We ran GGA-PBE on LaLuAl2O6 (space group #51) (Pmma-type order, 33% pairs of dissimilar atoms) and found that its formation energy is -3.29 eV/atom.
We ran PBE+D3(BJ) on In3GaSe4 (space group #156) ([1-100] axis strained uniaxially by +2%) and found that its calculated smallest direct gap is 0.185 eV.
We ran MACE-MPA-0 (machine-learned potential) on Ba2AlTaO6 (space group P4/mmm) and found that its shear modulus (Hill average) is 96.43 GPa, its Young's modulus (Hill average) is 237.7 GPa, its elastic constant C11 is 284.6 GPa, its elastic constant C12 is 96.77 GPa, its elastic constant C13 is 100.2 GPa and its elastic constant C33 is 191.3 GPa.
When Co2PtIrSi4 (space group Pm) (on the lattice of Co2PtNiSi4) is calculated with DFT-LDA, the density of states within about 0.2 eV of the Fermi level is 0.313 states/eV per atom.
When Sn4S5Se3 (space group #8) ([010] axis strained uniaxially by +3%) is calculated with PBE+D3(BJ), the longest distance from Sn to its first shell of neighbours is 2.729 Å and the mean transverse strain is -0.965 %.
We ran GGA-PBEsol on TlInSSe (space group R3m) and found that its formation energy is -0.51 eV/atom.
We ran r²SCAN on TaNb2P3 (space group #71) and found that its density is 7.827 g/cm³, its mean distance to the nearest neighbour is 2.489 Å, its lattice constant a is 3.576 Å, its lattice constant b is 5.045 Å, its lattice constant c is 10.81 Å and its mean distance from the P site to its 6 nearest neighbours is 2.535 Å.
We ran GGA-PBE on YScGaN3 (space group #8) (biaxial ε_∥ = -3%, (001) plane) and found that its calculated band gap is 0.56 eV.
In experiments on unstrained CsPbBr1.5Cl1.5 (alloy, Pnma), the band gap is 2.72 eV. When Cs2Pb2Cl3Br3 (space group #8) (biaxial ε_∥ = +1.6%, (100) plane) is calculated with GGA-PBEsol, the calculated smallest direct gap is 1.743 eV.
When CuHgCl4 (space group #115) is calculated with PBE+D3(BJ), the density is 4.405 g/cm³, the mean distance to the nearest neighbour is 2.396 Å and the mean distance from the Hg site to its 4 nearest neighbours is 2.531 Å.
When In2SeS (space group #164) is calculated with PET-MAD-S 1.6+D3(BJ) (machine-learned potential), the formation energy is -0.71 eV/atom.
As measured, unstrained BaMnO3 (P63/mmc) has a volume of 13.54 Å³/atom (diffraction). We ran GGA-PBEsol on BaMnO3 (space group #160) (biaxial ε_∥ = +3%, (0001) plane) and found that its volume is 13.1 Å³/atom.
When unstrained HgTe (F-43m) is measured, the shear modulus is 14.6 GPa (290 K, Hill average from single-crystal stiffnesses) and the Young's modulus is 39.4 GPa (290 K, Hill average from single-crystal stiffnesses). When wurtzite HgTe (space group P63mc) (on the lattice of CdTe) is calculated with GGA-PBE, the shear modulus (Hill average) is 12.58 GPa, the Young's modulus (Hill average) is 33.90 GPa, the elastic constant C11 is 54.99 GPa, the elastic constant C12 is 31.47 GPa, the elastic constant C13 is 23.69 GPa and the elastic constant C33 is 65.29 GPa.
When Ba3Zr2TiO9 (space group #123) is calculated with MACE-MPA-0 (machine-learned potential), the elastic constant C44 is 85.24 GPa, the Poisson's ratio (Hill average) is 0.255, the longitudinal speed of sound in a polycrystal is 6.795 km/s, the transverse speed of sound in a polycrystal is 3.896 km/s and the elastic Debye temperature is 526.1 K.
We ran GGA-PBE on CaSrCrBiSe6 (space group #216) and found that its volume is 28.5 Å³/atom.
We ran GGA-PBE on MgGeO3 (space group R32) (+1.6% biaxial strain in the (11-20) plane, other dimensions held) and found that its energy relative to the unstrained cell is 5.746 meV/atom and its mean in-plane stress, positive in tension is 6.004 GPa.
When CrFe2 (space group #69) is calculated with rSCAN (remark: not the ground state; doubtful: it includes the strain energy of another functional's geometry), the formation energy is 0.18 eV/atom.
We ran PET-MAD-S 1.6+D3(BJ) (machine-learned potential) on Cd4TeS3 (space group #215) ([111] axis strained uniaxially by +2.4%) (remark: without LO-TO splitting) and found that its highest zone-center phonon is 272 cm-1.
We ran GGA-PBEsol on a two-dimensional (2D) nanosheet of TiZr2S6 (uniaxial strain ε_yy = +1.2%, y in-plane and ⊥ shortest lattice vector) and found that its electron affinity is 5.61 eV.
In experiments on YPO4 (I41/amd), the optical gap is 8.55 eV (powder, 7 K, exciton peak in VUV luminescence excitation spectrum). We ran HSE06@PBE on xenotime YPO4 and found that its calculated smallest direct gap is 8.116 eV.
When La2TiBiO6 (space group #123) is calculated with r²SCAN, the density of states within about 0.2 eV of the Fermi level is 0.704 states/eV per atom, the spin polarisation near the Fermi level is 54.61 % and the largest spin moment on one atom is 0.313 μB.
We ran DFT-LDA on TaWMo2Se8 (space group #156) and found that its density of states within about 0.4 eV of the Fermi level is 0.205 states/eV per atom.
When TiSn3O8 (space group #71) is calculated with GGA-PBEsol, the calculated smallest direct gap is 1.821 eV.
We ran MACE-MPA-0 (machine-learned potential) on YMnBi2 (space group #139) and found that its lowest optical phonon at the zone centre (negative if imaginary) is 24.56 cm⁻¹.